DFT results

* orthorhombic CeGa$_3$O$_4$ (Amm2), at 15 GPa: HSE06 theoretical electronic band gap 0.00 eV
* ScAlN2 (P-6m2): PBE theoretical electronic band gap 1.74 eV
* orthorhombic Ta$_2$O$_5$ (tantalum pentoxide) (Pmmn): PBE theoretical electronic band gap 2.30 eV; vs observed: Ta2O5 (phase not stated): band gap = 4.0 eV (n-type)
* orthorhombic Li$_4$TiO$_4$ (lithium orthotitanate) (Cmcm), +1% uniaxial strain parallel to [001]: HSE03 (remark: doubtful: the step to a band edge, which was taken from another method's bands, may not hold here) theoretical electronic band gap 6.04 eV
* hexagonal Ti$_3$Si$_3$N$_8$ (P$\bar{6}$), in the Ge$_3$Si$_3$N$_8$ lattice: HSE03 theoretical electronic band gap 2.97 eV
* ZrGeO4 (Cmmm), at 3 GPa: GW (G₀W₀@PBE) theoretical electronic band gap 2.90 eV
* tetragonal ZrTiO$_4$ (I$\bar{4}$m2), in the HfZrO$_4$ lattice: PBE0 theoretical electronic band gap 4.26 eV; vs observed: unstrained ZrTiO4 (alloy, Pbcn): band gap = 3.65 eV (diffuse reflectance at room temperature)
* Zn2SeTe (P3m1): HSE06@PBE theoretical electronic band gap 1.23 eV; vs observed: ZnSe0.5Te0.5 (alloy, F-43m): band gap = 2.3 eV
* trigonal In$_4$Te$_2$SeS (P3m1), (0001) in-plane biaxial strain of -1.5%: HSE06 theoretical electronic band gap 0.81 eV
* rhombohedral Ge$_3$Si (R3m), (10$\bar{1}$0) in-plane biaxial strain of -1%: GFN1-xTB (tight binding) theoretical electronic band gap 0.18 eV
* Al3InAs4 (P-43m), -1% uniaxial strain along [110]: HSE06@PBE theoretical electronic band gap 1.87 eV
* TaVO5 (I4mm), at 2 GPa: PW91 theoretical electronic band gap 0.22 eV
* trigonal C$_2$Si (P3m1): r2SCAN theoretical electronic band gap 1.63 eV
* B2 potassium iodide: PW91 theoretical electronic band gap 3.28 eV; vs observed: KI (Fm-3m): band gap = 6.3 eV (direct)
* BiSbSTe2 (Pm): HSE06@PBE (remark: doubtful: the step to a band edge, which was taken from another method's bands, may not hold here) theoretical electronic band gap 0.54 eV
* rhombohedral TaSr$_3$LiO$_6$ (R$\bar{3}$c): PBE0@PBE theoretical electronic band gap 6.33 eV
* orthorhombic Mg$_3$CaH$_8$ (Immm), at 6 GPa: PBE theoretical electronic band gap 2.50 eV
* orthorhombic TiHfN (Pmn2$_1$), [010] axis strained by +1.6%, remaining dimensions unchanged: r2SCAN theoretical electronic band gap 0.00 eV
* TaV4N5 (R-3m), at 8 GPa: PBE theoretical electronic band gap 0.00 eV
* tetragonal CuAsTe$_2$ (P$\bar{4}$m2): PBEsol theoretical electronic band gap 0.00 eV
* rock-salt zinc oxide, (001) in-plane biaxial strain of +1.6%: RPBE theoretical electronic band gap 1.07 eV; vs observed: unstrained ZnO (wurtzite, P63mc): band gap = 3.2 eV
* rhombohedral AlGaO$_3$ (R3c): HSE06@PBE theoretical electronic band gap 5.31 eV; vs observed: AlGaO3 (alloy, R-3c): band gap = 6.45 eV (film, XPS energy-loss onset)
* triclinic SnSi$_3$O$_8$ (P1): PBEsol theoretical electronic band gap 3.66 eV
* SiSeCl2 (C2/m): LDA theoretical electronic band gap 0.00 eV
* hexagonal InS (indium monosulfide) (P$\bar{6}$m2), at 1.5 GPa: PBE0 theoretical electronic band gap 2.25 eV; vs observed: InS (orthorhombic, Pnnm) at ambient pressure: band gap = 2.07 eV (4.2 K)
* NaSr2LaTi4O12 (P-42m), +0.8% biaxial strain in the (001) plane: HSE03 theoretical electronic band gap 3.03 eV
* tetragonal SnMgO$_2$ (P4mm): HSE06@PBE theoretical electronic band gap 2.23 eV
* tetragonal MoReO$_6$ (P4/mmm), in the CrMoO$_6$ lattice: LAK theoretical electronic band gap 0.00 eV
* trigonal Mn$_3$CoTe$_4$ (P$\bar{3}$m1): LDA (remark: not the ground state) theoretical electronic band gap 0.00 eV
* rhombohedral AgCuBrI (R3m): MS2 theoretical electronic band gap 0.87 eV
* trigonal PbSnCdBr$_6$ (P312), at 8 GPa: rVV10 theoretical electronic band gap 0.99 eV
* trigonal Zn$_2$MgO$_3$ (P3m1), P3m1 ordering, 33% unlike pairs: HSE06 theoretical electronic band gap 3.01 eV; vs observed: Zn2MgO3 (alloy, P63mc): band gap = 3.99 eV (film, optical transmission)